Computed values

rutile ruthenium oxide, biaxial ε_∥ = -2.4%, (001) plane; GFN1-xTB (tight binding); V/N 10 Å3/atom; vs measured: unstrained RuO2 (P42/mnm): volume 10.45 Å³/atom (diffraction)
hexagonal ReSSe (P6₃mc); optB88-vdW; average DOS within approximately ±0.2 eV of the Fermi level 1.048 states/eV per atom; isotropic shear modulus μ (Hill approximation) 17.57 GPa; polycrystalline Young's modulus (Hill) 46.09 GPa; C11 63.02 GPa; C12 21.08 GPa; C13 34.39 GPa
tetragonal BST 50/50 (I4mm), biaxial ε_∥ = -1.2%, (001) plane; DFT-r2SCAN; V/N 12 Å3/atom
tetragonal LuBiAl₂O₆ (P4/mmm); DFT-PBE; ΔH_f -2.5 eV/atom
tetragonal Y₃O₄Cl (P4/mmm); HSE06@PBE; calculated VBM–CBM gap 3.1 eV
WSeTe, sheet, +1% biaxial strain in its plane; DFT-PBEsol; E_strain 2.431 meV atom⁻¹; avg. in-plane σ_2D (tension > 0) 1.266 N/m
orthorhombic zirconium monosilicide (Cmmm); DFT-r2SCAN (remark: doubtful: it includes the strain energy of another functional's geometry); relative energy vs. the Pnma polymorph 413.9 meV atom⁻¹
trigonal SnReS₃Se (P3m1); rev-vdW-DF2; average DOS within approximately ±0.2 eV of the Fermi level 0.417 states/eV per atom; degree of spin polarisation around E_F 62.73 %; largest single-site spin moment (m_max) 0.797 Bohr magnetons
L12 MnNi₃ (Pm3̄m), (111) plane strained biaxially by +1%, remaining dimensions unchanged; DFT-PBEsol; total magnetic moment per atom 1.2 μB/atom; vs measured: unstrained MnNi3 (Cu3Au type, Pm-3m): saturation moment per atom 1.1 μB (0 K, ordered state)
CdI2-type hafnium(IV) selenide, -1.5% [112̄0] uniaxial strain; PET-OMat-S+D3(BJ) (machine-learned potential); E_strain 1.883 meV atom⁻¹; σ (uniaxial, tension positive) -1.673 GPa
NbSiC2 (R3m); DFT-PBEsol; average DOS within approximately ±0.2 eV of the Fermi level 0.469 states/eV per atom; mean Fermi velocity ⟨v_F⟩ 3.325 10⁵ m/s
monoclinic TiVGeSi₃ (C2), -3.6% strain along [100], no Poisson relaxation; DFT-PBE; average DOS within approximately ±0.2 eV of the Fermi level 0.371 states/eV per atom; σ (uniaxial, tension positive) -13.03 GPa
NbSSe (P-3m1); PBE+D3(BJ); ΔH_f -1.0 eV/atom
HfSnS₂Se₂, two-dimensional structure, biaxial in-plane strain ε = +6%; DFT-HSE06; calculated VBM–CBM gap 0.5 eV
monoclinic ZrGeSiO₆ (P2); DFT-PBEsol; theoretical density 2.909 g/cm³; mean nearest-neighbour distance 1.698 Å; a-axis lattice constant 5.325 Å; unit-cell edge length b 6.129 Å; lattice parameter c 5.657 Å; lattice angle β of the conventional cell 117.1 degrees
trigonal WMo₃SeTe₇ (P3m1); MS2 (remark: doubtful: it includes the strain energy of another functional's geometry); ΔH_f -0.3 eV/atom
hexagonal TaMoSe₄ (P6̄m2), constrained to the TaMoS₄ lattice; rev-vdW-DF2; mean nearest-neighbour distance 2.534 Å; average distance from the Se site to its 3 nearest neighbors 2.534 Å
hexagonal WPb₂ (P6₂22); DFT-PBE; V/N 23 Å3/atom
WMoS4 (C2/m), at 1.5 GPa; HSEsol; calculated minimum direct band gap 2.057 eV; vs measured: WMoS4 (alloy, P63/mmc) at ambient pressure: smallest direct gap 1.92 eV (80 K, reflectance)
tetragonal Sr₂MgGe₂O₇ (P4̄2₁m), +1% [001] uniaxial strain; rSCAN; calculated VBM–CBM gap 4.3 eV
Hg4S2TeSe (P-4m2), +3.6% biaxial strain in the (110) plane, other dimensions held; Stillinger-Weber (force field); E_strain 25.59 meV atom⁻¹; ⟨σ_∥⟩ (tension positive) 3.845 GPa
NbOBrI, two-dimensional structure, biaxial in-plane strain ε = +1.5%; LAK (remark: doubtful); hole effective mass (harmonic mean over directions) 1.740 m0
rhombohedral In₂GaAlS₆ (R3); SevenNet-l3i5+D3(BJ) (machine-learned potential); frequency of the lowest Γ-point optical mode (negative values denote imaginary frequencies) 59.39 cm-1
In₆TeS₅, two-dimensional structure, -0.75% uniaxial strain along the shortest lattice vector; r2SCAN+rVV10 (remark: doubtful); CBM depth below vacuum 4.2 eV
PtIn2 (Fm-3m), at 4 GPa; SevenNet-0 (machine-learned potential) (remark: without LO-TO splitting); ω_max(Γ) 122 cm-1
rhombohedral FeCoSi₄ (R3̄m); PET-OMat-S (machine-learned potential); frequency of the lowest Γ-point optical mode (negative values denote imaginary frequencies) 100.1 cm-1
rhombohedral ordered AlP₀.₅As₀.₅ (R3m), (0001) plane strained biaxially by +2.4%, remaining dimensions unchanged; PET-MAD-S 1.6 (machine-learned potential); E_strain 13.46 meV atom⁻¹; ⟨σ_∥⟩ (tension positive) 3.963 GPa
tetragonal AIS (I4̄2d), constrained to the AgInSe₂ lattice; DFT-HSE06; calculated VBM–CBM gap 1.3 eV; vs measured: unstrained AgInS2 (tetragonal chalcopyrite-type): band gap 1.87 eV
tetragonal KNaPbN₂ (P4̄m2); DFT-PBEsol (remark: doubtful: it includes the strain energy of another functional's geometry); ΔH_f 0.5 eV/atom
rhombohedral ordered InSe₀.₇₅S₀.₂₅ (R3m); PBE+D3(BJ); electron effective mass 0.08 m0
Si4GeC2Sn (Pm), +1.5% biaxial strain in the (100) plane; DFT-PBEsol; distance from tin to the furthest atom in its first coordination sphere 2.226 Å
tetragonal TiWCo₆ (P4/mmm); DFT-PBE; ΔH_f -0.2 eV/atom